First-principles data

| Formula | Symmetry | System | Functional | Result | expt. |
|---|---|---|---|---|---|
| delta-LiAlO2 | - | ion: Li, by: vacancy | the learned potential PET-MAD (on structures that it relaxed and DFT didn't) | lithium vacancy migration energy E_m (machine-learning interatomic potential) 1.03 eV; 3D percolation barrier for lithium vacancy hopping, computed with a machine-learning force field (MLFF) 1.03 eV | - |
| Cu4I3Br | P-43m, #215 | - | r²SCAN+rVV10 | ρ 5.79 g/cm^3; ΔE vs. competing phases 39 meV/atom; cohesive energy (E_coh) 2.99 eV per atom | - |
| YAgSe2 | P212121, #19 | - | r²SCAN+rVV10 | ρ 6.02 g/cm^3; ΔE vs. competing phases 13 meV/atom; cohesive energy (E_coh) 4.65 eV per atom | density 5.79 g/cm³ (orthorhombic, AgErSe2 type, X-ray density) |
| CaLa2NiO6 | P21/c, #14 | - | PBE | net magnetic moment μ 0.0 μB per atom | - |
| RaOs2O6 | Fd-3m, #227 | - | HSE06 | volume per atom 14 Å³/atom | - |
| LuRhF8 | Cccm, #66 | - | r²SCAN | calculated smallest direct gap 0.61 eV | - |
| NiPd2Be2 | I4/mmm, #139 | - | r²SCAN | net magnetic moment μ 0.0 μB per atom | - |
| UNi2P2 | I4/mmm, #139 | - | the Hubbard-I limit (on PBEsol, with multiplets scaled as the lanthanides' are) | valency of the f-element ion within the Hubbard-I approximation 4; energy cost of promoting an electron from the occupied bands into the f states within Hubbard-I 0.2 eV | - |
| Ti3BiN | Cmcm | - | r²SCAN | net magnetic moment μ 0.0 μB per atom | - |
| RbPaF6 | Cmme, #67 | - | r²SCAN | volume per atom 18 Å³/atom | volume 17.73 Å³/atom (diffraction) |
| SrZnSi | P63/mmc, #194 | - | r²SCAN | calculated energy gap 0.0 eV | - |
| Ti6PtZnN2 | Fm-3m | - | r²SCAN | calculated energy gap 0.0 eV | - |